Simulation summary

When a neutral O self-interstitial (O(i)) in rutile-type ZrO2 (P42/mnm, No. 136) (24-atom cell) is calculated with DFT (r2SCAN), the displacement d_max of the most displaced host atom is 0.713 angstrom.
We ran HSE06+D3(BJ) on Se-site As (AsSe) (site 1 of 4) in TiZr2TaSe8 (C2/m, No. 12) (1 in 16) and found that its energy of substitution is 1.2 eV.
When MgCdTe2 (Fdd2, No. 43) is calculated with DFT-PBEsol, the hole effective mass (harmonic mean over directions) is 0.285 m_0.
We ran SCAN+rVV10 on a two-dimensional structure of MnSeTe (P3m1, No. 156) (2 layers) and found that its density of electronic states g(E) within roughly 0.2 eV on either side of the Fermi level is 0.399 states/eV per atom, its near-EF spin polarization is 80.64 % and its largest local spin magnetic moment μ_spin is 3.626 μ_B.
When CdNiF4 (Cmmm, No. 65) is calculated with LDA+U, the mean atomic volume is 13 A^3/atom.
We ran DFT (r2SCAN) on Hf3Ti3Ni4Zn2 (I4/mmm, No. 139) and found that its mean atomic volume is 15 A^3/atom.
We ran optPBE-vdW on Te-site Se (SeTe) in PdTeI (P42/mmc, No. 131) (1 in 8) (remark: doubtful) and found that its density of electronic states g(E) within roughly 0.4 eV on either side of the Fermi level is 0.529 states/eV per atom.
We ran SCAN+rVV10 on the (100) surface of ScPt2Zn (I-4m2) (3.8 Å film) and found that its vacuum work function is 3.6 eV.
When a neutral C vacancy in Ti3NbC2N2 (Cmmm) (32-atom cell) is calculated with DFT (r2SCAN), the average nearest-neighbor outward relaxation at the defect site is 0.066 angstrom and the displacement d_max of the most displaced host atom is 0.079 angstrom.
We ran SevenNet-l3i5 (machine-learned potential) on Nb substituting for Ti in TiCoPtAl (R3m) (1 in 8) and found that its energy of substitution is 1.0 eV.
We ran SevenNet-0 (machine-learned potential) on a neutral Ca vacancy defect (VCa) (15-fold site) in Ca2GaAl2 (C2/m, No. 12) (30-atom cell, from the pure elements) and found that its E_form is 1.9 eV.
We ran DFT (r2SCAN) on CuNbO3 (P21/c, No. 14) (remark: doubtful) and found that its hole effective mass (harmonic mean over directions) is 2.446 m_0.
We ran DFT (r2SCAN) on a SrY2Te4(010) slab (Cmcm, No. 63) (14.2 Å film) and found that its surface energy is 1.0 J/m^2.
When TaTi3Mo2 (P4/mmm, No. 123) is calculated with EAM (force field), the K0 is 162 GPa.
We ran r²SCAN-L on a (11-20) film of SrNiSi2 (about 10 Å thick (on the ordered crystal's own axes)) and found that its vacuum work function is 3.3 eV.
We ran SG4 on Cu2GeSe3 (Cm, No. 8) and found that its density of electronic states g(E) within roughly 0.4 eV on either side of the Fermi level is 0.196 states/eV per atom.
When Ti6V6MnCu2 (Fmmm, No. 69) is calculated with DFT (r2SCAN), the mean atomic volume is 14 A^3/atom.
When a neutral Ni vacancy defect (Va(Ni)) in Ni2VPO7 (Cm, No. 8) (33-atom cell) is calculated with DFT (LDA), the total magnetic moment per cell is 8 μ_B and the largest local spin magnetic moment μ_spin is 1.571 μ_B.
When Zn substituting for Cu in Cu2GaAlS4 (I-42m) (6.25% Zn) is calculated with r²SCAN+D3(BJ), the computed widest band gap in the vicinity of the Fermi level is 1.201 eV and the computed HOMO-LUMO gap is 0.000 eV.
We ran hybrid DFT (HSE06) on Sn2AgAu3In2Bi2 (P3m1, No. 156) and found that its density of electronic states g(E) within roughly 0.4 eV on either side of the Fermi level is 0.340 states/eV per atom.
When an Ir2PdGa3(110) slab (P4/mmm, No. 123) (4.1 Å film) is calculated with hybrid DFT (HSE06) (remark: doubtful: it includes the strain energy of another functional's geometry), the surface energy is 1.8 J/m^2.
When a two-dimensional structure of Sn2Se3Te (Pm, No. 6) (1 layer) is calculated with r²SCAN+D3(BJ) (remark: doubtful), the E_vac − E_VBM is 5.8 eV.
When a KTlCdSnTe4(010) slab (I222, No. 23) (8.4 Å film) is calculated with DFT (r2SCAN), the conduction band minimum below the vacuum level is 4.0 eV.
We ran DFT-PBEsol on a Sr2Pb(001) slab (Pnma, No. 62) (15.1 Å film) (remark: doubtful) and found that its vacuum work function is 2.6 eV.
We ran hybrid DFT (HSE06) on AgAlSe2 (P42/m) and found that its mean atomic volume is 33 A^3/atom. When AgAlSe2 (I-42d) is measured, the volume is 23.83 Å³/atom (diffraction).
When Co substituting for Ir (4-fold site) in Mg2Ir5AlB2 (P4/mbm) (1 in 20) is calculated with DFT (r2SCAN), the unit-cell edge length a is 9.352 angstrom, the lattice parameter c is 2.917 angstrom, the mean dopant-site bond length (CN = 4) is 2.159 angstrom and the per-atom volume change ΔV/V0 is -0.846 %.
We ran hybrid DFT (HSE06) on Ta-site Zr (ZrTa) in Ta3Cu (Pm-3n, No. 223) (1 in 24) and found that its density of electronic states g(E) within roughly 0.4 eV on either side of the Fermi level is 0.924 states/eV per atom.
When Cs2WBr6 (Fm-3m) is calculated with LDA+SOC, the density of electronic states g(E) within roughly 0.2 eV on either side of the Fermi level is 1.034 states/eV per atom.
When a sheet of VTe2H (R3m) (1 layer) is calculated with TASK, the computed VBM–CBM gap is 1.2 eV.
When a neutral P vacancy (next to 2 B) in GaB3N2P2 (Cm) (32-atom cell) is calculated with r²SCAN+rVV10 (remark: doubtful: the result may have an error that comes from the set-up or the analysis), the average nearest-neighbor outward relaxation at the defect site is 0.133 angstrom.
We ran DFT-PBEsol on Al-site Ge (GeAl) (site 1 of 2) in Ga2AlAs3 (R3, No. 146) (1 in 8) and found that its computed widest band gap in the vicinity of the Fermi level is 0.601 eV and its computed HOMO-LUMO gap is 0.000 eV.
We ran SevenNet-0 (machine-learned potential) on KHTe (P1, No. 1) (remark: doubtful) and found that its ΔEf is -0.6 eV/atom.